formula  symmetry  case  functional  remark  result  measured
LiRhPdZn  F-43m  -  SCAN+rVV10  -  formation enthalpy -0.38 eV/atom  -
silicon carbide (SiC)  P3m1, no. 156  +3% [11-20] uniaxial strain, lateral dimensions fixed  PET-OMAD-S (machine-learned potential)  -  softest optical mode frequency at q = 0 (negative if unstable) 159.1 cm⁻¹  -
YScSbAsO8  I-4m2, no. 119  -  PBEsol  without LO-TO splitting  highest-frequency Γ mode without LO–TO splitting 871 cm⁻¹  -
KNaCdS2  P2/c  on the lattice of KAgCdS2  LMBJ  -  theoretical lowest direct bandgap 3.470 eV  -
Ga3P2Sb  I-4m2, no. 119  pressure: 6 GPa  r²SCAN  without LO-TO splitting  highest-frequency Γ mode without LO–TO splitting 379 cm⁻¹  Ga3P2Sb (alloy, F-43m): highest zone-centre phonon 335 cm⁻¹ (film, Raman scattering)
CsNaH2I4  I422, no. 97  -  SOGGA11-X  -  theoretical VBM–CBM gap 5.44 eV  -
calcium rhodium germanide (CaRhGe3)  I4mm, no. 107  -  PET-OMAD-S (machine-learned potential)  -  elastic tensor component C44 25.80 GPa; Hill-averaged Poisson ratio 0.394; polycrystalline P-wave velocity 4.279 km s⁻¹; polycrystalline transverse sound velocity 1.793 km s⁻¹; Debye temperature ΘD from the average sound velocity 226.6 K  -
Cu5S2SeTe2  R3m, no. 160  -  r²SCAN  without LO-TO splitting  highest-frequency Γ mode without LO–TO splitting 339 cm⁻¹  -
SnPbGe2Te6  P312  -  rVV10  doubtful: the cell and its end members may not have kept one structure  energy relative to the composition-weighted average of SnGeTe3 and PbGeTe3 in their P-31m forms -2.810 meV atom⁻¹  -
rhodium copper telluride (RhCuTe4)  P2/m, no. 10  -  HSE06  -  Debye temperature ΘD from the average sound velocity 216.2 K  -
Ta2Nb2AsN3  Pmm2, no. 25  -  AM05  -  electronic density of states near the Fermi level (within about 0.2 eV) 0.110 states/eV per atom  -
HgTlInSnI4  Cm  -  r²SCAN  -  formation enthalpy -0.63 eV/atom  -
half-Heusler HfCoBi  -  -  PET-OMat-S (machine-learned potential)  -  isotropic shear modulus μ (Hill approximation) 68.79 GPa; isotropic Young's modulus in the Voigt–Reuss–Hill (VRH) scheme 173.1 GPa; elastic tensor component C11 241.2 GPa; elastic tensor component C12 58.60 GPa; elastic tensor component C44 56.84 GPa; Hill-averaged Poisson ratio 0.259  -
TaVSn2  I4mm  -  rVV10  doubtful: it includes the strain energy of another functional's geometry  energy relative to the composition-weighted average of VSn and TaSn in their I4/mmm forms 14.42 meV atom⁻¹  -
Li2CdSiSe4  I-4, no. 82  -  rev-vdW-DF2  -  electron effective mass m* 0.25 m_e  -
VCrB2  Amm2  at 5 GPa  PBEsol  -  softest optical mode frequency at q = 0 (negative if unstable) 282.8 cm⁻¹  -
Zr2CS MAX phase  P63/mmc  -1.5% biaxial strain in the (10-10) plane  HSE06  -  electronic density of states near the Fermi level (within about 0.2 eV) 0.175 states/eV per atom  -
TiW2Ru intermetallic  Immm, no. 71  -  r²SCAN  -  electron-phonon resistivity at 300 K 11.0 μΩ cm  -
YLuZnIn intermetallic  I4/mmm, no. 139  -  HSE06  -  formation enthalpy -0.48 eV/atom  -
Nb2CrZn intermetallic  P4/mmm, no. 123  -  PBEsol  doubtful  average vF 3.429 10⁵ m/s  -
ordered Mg0.5Zn0.5Cu  Fm-3m, no. 225  using the MgAg2Zn cell parameters  PBEsol  doubtful  Hill-averaged Poisson ratio 0.382; polycrystalline transverse sound velocity 1.308 km s⁻¹; Debye temperature ΘD from the average sound velocity 173.7 K  -
α-germanium monosulfide  -  [010], [100] shear strain component = +3%  optB88-vdW  -  softest optical mode frequency at q = 0 (negative if unstable) 40.18 cm⁻¹  -
ordered Sn0.25Ge0.75Pb2  P3m1, no. 156  -  HSE06  -  theoretical VBM–CBM gap 0.00 eV  -
Ni2PtPd intermetallic  P4/mmm, no. 123  -  EAM (force field)  -  isotropic shear modulus μ (Hill approximation) 54.94 GPa; isotropic Young's modulus in the Voigt–Reuss–Hill (VRH) scheme 150.9 GPa; elastic tensor component C11 248.5 GPa; elastic tensor component C12 166.2 GPa; elastic tensor component C13 182.2 GPa; elastic tensor component C33 225.2 GPa  -